Calculated properties

According to EAM (force field), Pt4Ni5PdCu2 (space group I4mm, #107) has an average volume per atom of 12.5 Å³/atom.
At the TM level, BaPb2Nb2O8 (space group R3m, #160) shows an average volume per atom of 16.5 Å³/atom.
At the HSE06 level, Mo3Pt5 (space group Cmmm, #65) shows an average volume per atom of 15.0 Å³/atom.
According to N12, Au7CdAg2 (space group C2/m, #12) has an average volume per atom of 17.5 Å³/atom.
According to MACE-MPA-0 (machine-learned potential), ordered Hf0.75Zr1.25O (space group Imm2, #44) has an average volume per atom of 16.0 Å³/atom.
According to r2SCAN, Cs2ZnF5 (space group P4/mmm, #123) has an average volume per atom of 21.3 Å³/atom.
According to r2SCAN+D3(BJ), Sn3Ge2S5Se5 (space group Cm) has an average volume per atom of 23.4 Å³/atom.
At the MACE-MPA-0 (machine-learned potential) level, Ir2CoNiRh2Al8 (space group Imm2, #44) shows an average volume per atom of 14.5 Å³/atom.
According to SevenNet-0 (machine-learned potential), Sc2Al3SiGe (space group Cm) has an average volume per atom of 17.7 Å³/atom.
At the r2SCAN level, MgBiO3 (space group R-3, #148) shows an average volume per atom of 13.5 Å³/atom.
At the r2SCAN level, Ag2Ga2S3O (space group C2) shows an average volume per atom of 19.2 Å³/atom.
At the HSE06 level, Pb5SSe3Te (space group I4mm, #107) shows an average volume per atom of 30.3 Å³/atom.
According to r2SCAN, Li3AcAs2 (space group C2/m, #12) has an average volume per atom of 20.5 Å³/atom.
As measured, MgCuAs (P4/nmm) has a volume of 16.31 Å³/atom (diffraction). According to PET-OMAD-S (machine-learned potential), MgCuAs (space group P63mc, #186) has an average volume per atom of 16.2 Å³/atom.
At the PBEsol level, ordered Ta1.5Nb0.5Au (space group Fmm2, #42) shows an average volume per atom of 18.0 Å³/atom.
At the HSE06 level, Mg3ScAlSiO8 (space group Cm, #8) shows an average volume per atom of 10.3 Å³/atom.
At the r2SCAN level, V6TeSe (space group Pm-3) shows an average volume per atom of 13.8 Å³/atom.
At the HSE06 level, TaAu4 (space group I4/mmm, #139) shows an average volume per atom of 17.5 Å³/atom.
When PtSi (Pnma) is measured, the volume is 14.79 Å³/atom (diffraction). At the HISS level, orthorhombic PtSi (space group Pnma) shows an average volume per atom of 14.7 Å³/atom.
At the MACE-MPA-0 (machine-learned potential) level, Y2CuS (space group P21/m, #11) shows an average volume per atom of 21.8 Å³/atom.
According to HSE06+D3, BaPb3O4 (space group Pm) has an average volume per atom of 19.5 Å³/atom.
According to PBEsol, BaAu2InSn (space group I-4m2, #119) has an average volume per atom of 25.5 Å³/atom.
According to PET-OMat-S+D3(BJ) (machine-learned potential), Na3Cu3P2Se4S4 (space group P1, #1) has an average volume per atom of 21.1 Å³/atom.
According to PBEsol, MnPb2 (space group I4/mcm, #140) (remark: not the ground state) has an average volume per atom of 22.4 Å³/atom.